With HSE06@PBE, we obtain for AgTe$_2$Y(100) surface (#113) (slab thickness = 13.8 Å) a calculated energy band gap of 1.6 eV.

With PBE, we obtain for AuCuSn$_2$ (#44) a calculated energy band gap of 0.0 eV.

Calculations on MgSe$_2$Zn (#156) with PBE0@PBE yield a calculated energy band gap of 3.4 eV.

When bulk N4Si3 (amorphous) is measured, the band gap is 5.0 eV (stoichiometric). With HSE06@PBE, we obtain for β-N$_4$Si$_3$(0001) surface (slab thickness = 4.4 Å) a calculated energy band gap of 2.7 eV.

Calculations on monoclinic C$_2$Ca-II with HSE06@PBE yield a calculated energy band gap of 3.1 eV.

Calculations on As$_2$BrClMg$_4$ (#10) with HSE06@PBE yield a calculated energy band gap of 1.4 eV.

Calculations on Mo$_2$STe$_3$ (#8) with HSE06@PBE yield a calculated energy band gap of 1.0 eV.

With PBE, we obtain for a (10$\bar{1}$0)-cut slab of As$_2$MnNb (≈9 Å thick, As → Sn substitution at the outermost As sites) a calculated energy band gap of 0.0 eV.

With PBEsol, we obtain for a (110) film of CoSi2 (about 10 Å thick, with Mo for the outermost Co) a calculated energy band gap of 0.0 eV.

With vdW-DF-cx, we obtain for Bi$_2$GaIn(001) surface (#115) (slab thickness = 4.8 Å) a calculated energy band gap of 0.0 eV.

Calculations on CCr$_2$NNb$_2$ (#11) with r2SCAN+rVV10 yield a calculated energy band gap of 0.0 eV.

With WC, we obtain for CGeSi$_4$(110) surface (#2) (slab thickness = 9.2 Å) a calculated energy band gap of 0.0 eV.

Experiment gives bulk S3Sb2 (Pnma) a band gap of 1.78 eV (direct). With PBE0@PBE, we obtain for a 2D sheet of S$_3$Sb$_2$ (#62) (thickness of 2 layers) a calculated energy band gap of 2.4 eV.

Experimentally, Ga0.75Al0.25As (alloy, F-43m) has a band gap of 1.81 eV (film, 300 K, direct, reflectivity). Calculations on AlAs$_4$Ga$_3$(11$\bar{2}$0) surface (#160) (slab thickness = 10.0 Å) with PBEsol yield a calculated energy band gap of 0.7 eV.

With LDA, we obtain for Al$_3$As$_5$Ga$_2$(11$\bar{2}$0) surface (#160) (slab thickness = 8.1 Å) a calculated energy band gap of 1.1 eV.

Calculations on the (100) surface of AgCuO (P4322) (4.4 Å film) with HSEsol yield a calculated energy band gap of 1.4 eV.

Calculations on CGeO$_2$Pt$_2$ (#7) with HSE06@PBE yield a calculated energy band gap of 1.3 eV.

With HSE06@PBE, we obtain for AlIn$_3$O$_6$ (#8) a calculated energy band gap of 2.4 eV.

Calculations on CdHgMgTe$_3$ (#21) with LAK yield a calculated energy band gap of 1.1 eV.

When bulk BP (F-43m) is measured, the band gap is 2.0 eV (298 K). Calculations on zinc blende BP(110) surface (#216) (slab thickness = 6.4 Å) with HSE06@PBE yield a calculated energy band gap of 1.4 eV.

Calculations on Cd$_3$SeTe$_2$(100) surface (#119) (slab thickness = 6.7 Å) with HSE06 yield a calculated energy band gap of 2.2 eV.

In the lab, bulk Hg2Mg (tI6 (MoSi2), I4/mmm) shows a band gap of 0 eV (a metal, no gap). Calculations on Hg$_2$Mg(100) surface (#139) (slab thickness = 9.8 Å) with LDA yield a calculated energy band gap of 0.0 eV.

Calculations on GaN$_3$Sr$_3$(0001) surface (#176) (slab thickness = 13.4 Å) with PBEsol yield a calculated energy band gap of 0.6 eV.

In experiments on bulk AlN (zincblende, F-43m), the band gap is 5.4 eV (indirect). With HSE06@PBE, we obtain for AlN(110) surface (#216) (slab thickness = 7.7 Å) a calculated energy band gap of 3.6 eV.

When bulk AlGeMn (P4/nmm) is measured, the band gap is 0 eV (metallic, no gap). With r2SCAN, we obtain for C38-type AlGeMn(100) surface (slab thickness = 3.8 Å) a calculated energy band gap of 0.0 eV.

With PBE0@PBE, we obtain for a 2D sheet of GeSSeSn (#11) (1-layer-thick film) a calculated energy band gap of 2.0 eV.

Calculations on the (11-20) surface of Ga2PSb (P3m1) (4.1 Å film) with PBE yield a calculated energy band gap of 1.5 eV.

With PBEsol, we obtain for Co$_2$NiPd(11$\bar{2}$0) surface (#166) (slab thickness = 5.1 Å) a calculated energy band gap of 0.0 eV.

In the lab, bulk Br2Pb (Pnma) shows an optical gap of 3.93 eV (8 K, two-photon excitation spectroscopy). With HSE06@PBE, we obtain for a 2D sheet of Br$_2$Pb (#64) (thickness of 3 layers) a calculated energy band gap of 3.4 eV.

Experimentally, InSe (P-6m2) has an optical gap of 1.9 eV (film, 2 layers, 300 K, photoluminescence). With LDA, we obtain for a 2D sheet of ε-InSe (#187) (1-layer-thick film) a calculated energy band gap of 1.5 eV.

With LDA, we obtain for the (11-20) surface of Sr2N (R-3m) (7.6 Å film) (remark: doubtful: the gap is so narrow that the bands may be crossed or inverted) a calculated energy band gap of 0.0 eV.

With PBE, we obtain for 2H-CuInO$_2$(11$\bar{2}$0) surface (slab thickness = 4.9 Å) a calculated energy band gap of 0.3 eV.